GFN1-xTB (tight binding) run on β-gallium oxide (space group C2/m), uniaxially strained by +1% along [010] finished: ΔE vs. the undeformed cell = 0.489 meV per atom, σ (uniaxial, tension positive) = 1.451 GPa
rigid-ion Morse (force field) run on CoZnO2 (cobalt zinc oxide) (space group Cm) finished: bulk modulus = 133 GPa
r2SCAN run on BaCaHfZrO6 (space group I-4), +0.5% biaxial strain in the (100) plane finished: c lattice constant = 8.386 Å, crystal density = 6.492 g/cm^3, ⟨dNN⟩ = 2.192 Å, minimum first-shell distance around Hf = 2.078 Å, first-shell Hf bond distance (max.) = 2.085 Å, out-of-plane strain ε⊥ for the (100) orientation = -0.374 %
PBE+D3(BJ) run on CdSe (cadmium selenide) (space group P63/mmc) finished: cell volume per atom = 22.9 Å³/atom [lab value: CdSe (P63mc): volume 28.05 Å³/atom (diffraction)]
PET-OMat-S (machine-learned potential) run on Mg3Zn2S5 (magnesium zinc sulfide) (space group Immm), uniaxially strained by -3% along [010] finished: ΔE vs. the undeformed cell = 5.799 meV per atom, σ (uniaxial, tension positive) = -3.773 GPa
r2SCAN run on cubic magnesium germanide finished: theoretical lowest direct band-gap energy E_dir = 1.665 eV [lab value: smallest direct gap 1.6 eV (fluorite, Γ15 to Γ1 transition, from optical spectra)]
PBE+D3 run on InBP2 (space group R3m), biaxially strained by -2% in the (0001) plane finished: cell volume per atom = 17.6 Å³/atom
PBEsol run on Pt2BeGa intermetallic (space group Fm-3m) finished: crystal density = 14.84 g/cm^3, ⟨dNN⟩ = 2.573 Å, lattice parameter a = 5.943 Å, mean bond length between the Be site and its 8 nearest neighbours = 2.573 Å
PBEsol run on AlB3N4 (space group P3m1), (11-20) biaxial strain, ε∥ = +2%, ε⊥ = 0 finished: theoretical band gap = 3.30 eV
LAK run on SnGeSe2, two-dimensional (2D) nanosheet, biaxial strain ε∥ = +2.4% finished: orientationally averaged effective hole mass (harmonic average) = 0.298 m_0
PBE+D3(BJ) run on Ge2S3Se (space group P3m1) finished: crystal density = 4.434 g/cm^3, ⟨dNN⟩ = 2.446 Å, lattice parameter a = 3.455 Å, c lattice constant = 23.22 Å, mean bond length between the Ge site and its 6 nearest neighbours = 2.455 Å
PBEsol run on CdBi2Se4 (cadmium bismuth selenide), two-dimensional (2D) nanosheet finished: electron affinity (EA) = 5.02 eV
optB86b-vdW run on HfTi3N4 (hafnium titanium nitride) (space group R-3m) finished: density of states N(E) averaged over approximately EF ± 0.2 eV = 0.391 states/eV per atom
HSEsol run on YGaN2 (yttrium gallium nitride) (space group P3m1) finished: theoretical lowest direct band-gap energy E_dir = 2.258 eV
MACE-MPA-0 (machine-learned potential) run on ScLa2InO6 (scandium lanthanum indium oxide) (space group R3) finished: isotropic shear modulus μ (Hill approximation) = 54.32 GPa, VRH Young's modulus = 137.7 GPa, C11 = 239.9 GPa, C12 = 117.6 GPa, C13 = 56.75 GPa, C33 = 89.33 GPa
PBEsol run on CrO (chromium(II) oxide) (space group P42/mmc), (001) biaxial strain, ε∥ = +1.6%, ε⊥ = 0 finished: total magnetic moment per atom = 0.00 μB/atom